DFT results

When C15 YFe2 in Fd-3m, #227 is calculated with RPBE, the length of lattice vector a is 7.383 angstrom. Experiment gives it a = 7.356 Å (MgCu2 type).

When LBO (LiB3O5) in Pna21 is calculated with PBE0, the length of lattice vector a is 8.412 angstrom, the b-axis length is 7.337 angstrom and the unit cell dimension c is 5.204 angstrom. In the lab, it shows a = 8.444, b = 7.378, c = 5.142 Å (293 K, diffraction, on the paper's own axes).

When sulvanite Cu3NbS4 in P-43m is calculated with r²SCAN0, the length of lattice vector a is 5.528 angstrom. As measured, Cu3NbS4 (P-43m) has a = 5.501 Å (powder XRD).

We ran BEEF-vdW on V6O13 in C2/m and found that its length of lattice vector a is 11.992 angstrom, its b-axis length is 3.673 angstrom, its unit cell dimension c is 10.381 angstrom and its β angle is 100.73 °. In experiments on it, a = 11.922, b = 3.68, c = 10.138 Å (on the paper's own axes).

When orthorhombic Ruddlesden–Popper La4Ni3O10 in Cmce, #64 is calculated with DFT-PBEsol, the length of lattice vector a is 5.356 angstrom, the b-axis length is 27.456 angstrom and the unit cell dimension c is 5.418 angstrom. As measured, it has a = 5.413, b = 27.96, c = 5.462 Å (diffraction, on the paper's own axes).

We ran revPBE+D3 on Cs2MgSn3Se8 in P212121, #19 and found that its length of lattice vector a is 7.886 angstrom, its b-axis length is 12.516 angstrom and its unit cell dimension c is 18.422 angstrom. When it is measured, a = 7.905, b = 12.766, c = 18.474 Å (293 K, diffraction, on the paper's own axes).

When rock-salt BaS is calculated with vdW-DF3-opt2, the length of lattice vector a is 6.362 angstrom. When it is measured, a = 6.388 Å (cubic, 298 K).

When Eu2O2(SO4) in C2/c, #15 is calculated with optB86b-vdW, the length of lattice vector a is 13.654 angstrom, the b-axis length is 4.222 angstrom, the unit cell dimension c is 8.187 angstrom and the β angle is 107.84 °.

When Rh2O3 in R-3c, #167 is calculated with PBE+D3, the length of lattice vector a is 5.151 angstrom and the unit cell dimension c is 13.909 angstrom. In experiments on it, a = 5.11, c = 13.83 Å (D5_1 type (corundum)).

When α-SrSiO3 in C2/c, #15 is calculated with BLYP, the length of lattice vector a is 12.587 angstrom, the b-axis length is 7.295 angstrom, the unit cell dimension c is 11.070 angstrom and the β angle is 111.64 °. As measured, it has a = 12.305, b = 7.129, c = 10.861 Å (single crystal, single-crystal diffraction, on the paper's own axes).

When Na2SrGeS4 in R3c is calculated with r²SCAN-L, the length of lattice vector a is 23.558 angstrom and the unit cell dimension c is 6.926 angstrom. In experiments on Na2SrGeS4 (R3c), a = 23.543, c = 6.946 Å (296 K, diffraction).

When rock-salt TmTe in Fm-3m, #225 (explicit 4f valence electrons) is calculated with r²SCAN+U, the length of lattice vector a is 6.372 angstrom. In experiments on it, a = 6.36 Å.

When K3Cu3Th2S7 in Cmcm, #63 is calculated with hybrid DFT (HSE06), the length of lattice vector a is 4.076 angstrom, the b-axis length is 14.309 angstrom and the unit cell dimension c is 24.705 angstrom.

When HgCr2S4 in Fd-3m, #227 is calculated with DFT (r2SCAN), the length of lattice vector a is 10.297 angstrom. Experimentally, it has a = 10.237 Å (spinel).

When CeNi2Al3 in P6/mmm, #191 is calculated with revTPSS, the length of lattice vector a is 5.225 angstrom and the unit cell dimension c is 4.010 angstrom. Measurements on it find a = 5.28, c = 4.04 Å (CaCu5 type superstructure).

When chrysoberyl (BeAl2O4) is calculated with B3LYP, the length of lattice vector a is 9.453 angstrom, the b-axis length is 5.501 angstrom and the unit cell dimension c is 4.437 angstrom. Measurements on it find a = 9.404, b = 5.476, c = 4.427 Å (diffraction, on the paper's own axes).

When monazite CePO4 is calculated with DFT (r2SCAN), the length of lattice vector a is 6.475 angstrom, the b-axis length is 7.045 angstrom, the unit cell dimension c is 8.216 angstrom and the β angle is 126.25 °. In experiments on it, b = 7.016 Å (diffraction, on the paper's own axes).

We ran rVV10 on Cr3Si-type Mo3Si and found that its length of lattice vector a is 4.940 angstrom. As measured, Mo3Si (Pm-3n) has a = 4.886 Å (diffraction).

When alpha-Sm in R-3m, #166 is calculated with vdW-DF-cx, the length of lattice vector a is 3.581 angstrom and the unit cell dimension c is 25.799 angstrom. When Sm (R-3m) is measured, a = 3.626, c = 26.18 Å (rhombohedral, hexagonal axes).

When defect chalcopyrite HgIn2Te4 in I-4 is calculated with DFT (r2SCAN), the length of lattice vector a is 6.353 angstrom and the unit cell dimension c is 12.573 angstrom. In experiments on HgIn2Te4 (I-4), a = 6.186, c = 12.37 Å (defect chalcopyrite, 298 K, structure assignment marked uncertain).

We ran RPBE on zircon-type YVO4 and found that its length of lattice vector a is 7.270 angstrom and its unit cell dimension c is 6.358 angstrom. Experiment gives YVO4 (I41/amd) a = 7.12, c = 6.29 Å (zircon).

We ran r²SCAN0 on ThCr2Si2-type BaPd2As2 in I4/mmm and found that its length of lattice vector a is 4.498 angstrom and its unit cell dimension c is 10.270 angstrom. As measured, it has a = 4.489, c = 10.322 Å (ThCr2Si2-type tetragonal, single crystal, 300 K, powder X-ray diffraction).

When cubic Laves phase LuAl2 is calculated with DFT (r2SCAN), the length of lattice vector a is 7.701 angstrom. Experimentally, it has a = 7.743 Å (X-ray diffraction).

When TiS3 in P21/m, #11 is calculated with r²SCAN-L, the length of lattice vector a is 5.039 angstrom, the b-axis length is 3.413 angstrom, the unit cell dimension c is 9.012 angstrom and the β angle is 97.53 °. Experimentally, it has a = 4.948, b = 3.379, c = 8.748 Å (single crystal, single-crystal X-ray diffraction, on the paper's own axes).